First-principles data

formula  space group  case  functional  remark  result  experiment
ScGaAlN₃  P3m1, trigonal  +5.4% shear deformation between [11̄00] and [112̄0]  GW (G0W0@PBE)  -  computed VBM–CBM gap 2.3 eV  -
WTi₂VO₈  Pmmm, orthorhombic  -  DFT (PBEsol)  doubtful: it includes the strain energy of another functional's geometry  ΔEf -2.6 eV atom⁻¹  -
naquite (FeSi)  -  at p = 2 GPa  MACE-MPA-0 (machine-learned potential)  -  lowest zone-center optical phonon frequency (negative if imaginary) 184.2 cm-1  -
ZrNbN₂  I4₁/amd, tetragonal  +1% (001) biaxial strain  PET-OMAD-S (machine-learned potential)  -  strain energy 4.152 meV atom⁻¹; mean biaxial stress (tension positive) 5.856 GPa  -
InAl2Sb3  P1  +4.5% uniaxial strain along [001]  r2SCAN meta-GGA  -  cell volume per atom 32 Å³/atom  -
Cd₃CS  Pmmm, orthorhombic  -  SevenNet-l3i5 (machine-learned potential)  -  K0 56 GPa  -
Ag  R3̄m, rhombohedral  +1.5% uniaxial strain parallel to [11̄00]  DFT (PBEsol)  -  cell volume per atom 17 Å³/atom  unstrained Ag (Fm-3m): volume = 16.87 Å³/atom (diffraction)
Ca2TiPbO6  P4/mmm  -  DFT (PBE)  -  ΔEf -2.2 eV atom⁻¹  -
In₃Ga₄AlSb₈  Pm, monoclinic  -  r2SCAN+rVV10  -  cell volume per atom 31 Å³/atom  -
NaSmNi4Si2  P-6m2  -  DFT (PBEsol)  -  electronic DOS in a window of about ±0.2 eV centered on the Fermi energy 1.783 states/eV per atom; electron spin polarization in an energy window around EF 66.21 %; largest local spin magnetic moment μ_spin 5.386 μ_B  -
layered Li2MnO3  C2/m  -  DFT-LDA  -  cell volume per atom 8 Å³/atom  volume = 8.24 Å³/atom (diffraction)
γ-Fe  -  -  revPBE  not the ground state  net spin moment 1.0 μB/atom  Fe (fcc, Fm-3m): saturation moment per atom = 2.5 μB (film, metastable fcc, epitaxial, high-spin, lattice constant 3.65 A)
GaSc₅N₆  P3̄m1, trigonal  -  MACE-MPA-0 (machine-learned potential)  without LO-TO splitting  highest Γ-point phonon frequency 637 cm-1  -
MgAg₂  Immm, orthorhombic  -  r2SCAN meta-GGA  -  electronic DOS in a window of about ±0.4 eV centered on the Fermi energy 0.287 states/eV per atom  -
HfTa2Nb2N5  R-3m  -  DFT (PBEsol)  -  electronic DOS in a window of about ±0.2 eV centered on the Fermi energy 0.405 states/eV per atom  -
GaAl2As3  P3m1  -  GW (G0W0@LDA)  -  computed VBM–CBM gap 1.6 eV  -